- ZrMo3Fe3Si6 in Cmm2, at 20 GPa: PBE (remark: not the ground state) average volume per atom 13.1 A^3/atom
- ordered Si2.5Ge0.5N4 in Pm, no. 6, +3% strain along the [100] axis, no transverse cell relaxation: HSE06@PBE theoretical minimum direct band gap 5.350 eV
- C3Fe15Ga2Pr2 in R-3m, no. 166: PBE average volume per atom 12.8 A^3/atom
- epsilon-iron monosilicide, +1% biaxial strain in (111), no Poisson relaxation: CHGNet 0.3.0 (machine-learned potential) strain energy 1.350 meV per atom, half-trace of the in-plane stress tensor (compression negative) 1.966 GPa
- ordered Sc0.6Ga0.4N in I4/mmm, no. 139, cell parameters taken from Sc3In2N5: r2SCAN min. optical phonon freq. at Γ (imag. as negative) -171.3 cm⁻¹
- CoNiPt2 in P3m1, no. 156: r2SCAN formation enthalpy -0.03 eV per atom
- Cs3Rb2Br2I3 in I4/mmm: RPBE (remark: doubtful: it includes the strain energy of another functional's geometry) formation enthalpy -1.64 eV per atom
- SrSnO3 in Imma: PBE average volume per atom 13.7 A^3/atom [experimental value: SrSnO3 (Pnma): volume 13.13 Å³/atom (diffraction)]